{"compound": "NbMoS3Se", "space_group": "P3m1", "system": "Br substituting for S (site 2 of 3), 1 in 12", "method": "PBE+D3(BJ)", "energy of substitution [eV]": 0.51}
{"compound": "As2P2Zn4Zr", "space_group": "P4/mmm, No. 123", "method": "PET-MAD-S 1.6 (machine-learned potential)", "E_f [eV per atom]": -0.40}
{"compound": "AlC2Zr", "space_group": "P4/mmm, No. 123", "system": "(110)-oriented surface, 11.4 Å film", "method": "PBEsol", "mean NN distance [Å]": 2.188, "film thickness measured between the outermost atomic centers [Å]": 9.176, "minimum interatomic distance [Å]": 2.093}
{"compound": "fluorite-type CoSi2", "system": "(111)-oriented surface, 18.6 Å film", "method": "PBEsol", "calculated band-gap energy [eV]": 0.00}
{"compound": "MoSTe", "space_group": "Cm, No. 8", "system": "freestanding sheet, 1 layer", "method": "LDA", "remark": "doubtful", "CBM effective mass [m0]": 0.85}
{"compound": "Br2Pb", "space_group": "Cmce, No. 64", "system": "freestanding sheet, 3 layers", "method": "r²SCAN+rVV10", "cleaving energy [J/m²]": 0.16}
{"compound": "AlB2Fe2 MAB phase", "method": "LDA", "electron spin polarization in an energy window around E_F [%]": -10.32, "largest atomic spin magnetic moment [μB]": 1.401, "measured": "ordered moment = 1.19 μB (powder, for Fe, 2 K, saturation magnetization per Fe atom)"}
{"compound": "CaSr", "space_group": "P4/mmm, No. 123", "system": "(110)-oriented surface, 14.4 Å film", "method": "PBEsol", "electron work function [eV]": 1.26}
{"compound": "cubic TeZn", "method": "PET-MAD-S 1.6 (machine-learned potential)", "cell volume per atom [Å3/atom]": 28.5, "measured": "volume = 28.22 Å³/atom (diffraction)"}
{"compound": "CSi3", "space_group": "R3m, No. 160", "system": "(11-20)-oriented surface, 9.9 Å film", "method": "PBEsol", "electron work function [eV]": 4.76}
{"compound": "Al3In", "space_group": "Pm-3m, No. 221", "method": "revPBE", "cell volume per atom [Å3/atom]": 19.4}
{"compound": "MgO3Zn2", "space_group": "Pmm2, No. 25", "system": "S_O (site 4 of 4), 1 in 24", "method": "LDA", "calculated width of the largest electronic gap close to E_F [eV]": 1.265, "calculated E_LUMO − E_HOMO [eV]": 1.265, "measured": "MgO3Zn2 (alloy, P63mc): band gap = 3.99 eV (film, optical transmission)"}
{"compound": "W2MoS5Se", "system": "neutral W vacancy (next to 5 S and 1 Se) in a sheet, 27-atom cell", "method": "PBE", "calculated width of the largest electronic gap close to E_F [eV]": 0.641, "calculated E_LUMO − E_HOMO [eV]": 0.101}
{"compound": "ZrSi2N4", "space_group": "Pm", "system": "O substituting for N (site 3 of 8), 12.5% O", "method": "PBEsol", "remark": "doubtful", "calculated width of the largest electronic gap close to E_F [eV]": 0.642}
{"compound": "Ca2CuO3", "space_group": "Immm, No. 71", "system": "(001)-oriented surface, 12.0 Å film", "method": "LDA", "electron work function [eV]": 2.73}
{"compound": "NbO", "space_group": "Pm-3m, No. 221", "system": "V_Nb^{0}, 24-atom cell, Nb-rich", "method": "MACE-MPA-0 (machine-learned potential)", "defect formation energy [eV]": 1.43}